compound & space group & case & experiment & method & remark & result \\
\hline
RbZn2BO3Br2 & R32 & neutral B vacancy, 36-atom cell & undoped RbZn2BO3Br2 (R32): optical gap 5.79 eV (UV absorption edge) & r²SCAN+D3(BJ)-ATM & doubtful & calculated largest gap near E$_F$ 2.119 eV \\
RuCu & - & (11-20)-oriented slab, thickness ~8 Å, Ir replacing the outermost Ru atoms & - & PBEsol & - & average nearest-neighbour interatomic distance 2.506 Å; thickness excluding van der Waals radii 6.310 Å; nearest-neighbor distance between a substituted site and the rest of the film 2.487 Å \\
In6NP3As2 & Cm & - & - & GFN1-xTB (tight binding) & - & B$_0$ 59 GPa \\
IrZnIn2 & P63/mmc & neutral In vacancy, 32-atom cell & - & PBEsol & - & mean density of states in a window of roughly ±0.4 eV centred on E$_F$ 0.314 states/eV per atom \\
Y2Ta2C3 & C2/m & - & - & r2SCAN & - & formation energy -0.67 eV per atom \\
Mn2SSe2 & R-3m & sheet, 1 layer & - & HSE06 & - & mean density of states in a window of roughly ±0.2 eV centred on E$_F$ 0.240 states/eV per atom; spin polarization near E$_F$ 100 %; largest atomic spin magnetic moment 4.237 μB \\
titanium monoxide & P-62m, #189 & Ni incorporated on the Ti sublattice (6-fold site), substituted fraction x = 1/18 & - & r2SCAN & - & mean density of states in a window of roughly ±0.4 eV centred on E$_F$ 0.199 states/eV per atom; spin polarization near E$_F$ 3.12 %; M$_{tot}$ per cell 1.251 μB; largest atomic spin magnetic moment 1.098 μB \\
TiNbCAs & P-3m1 & N substituting for C (next to 6 Nb), 1 in 8 & - & r2SCAN & - & substitutional energy -0.54 eV \\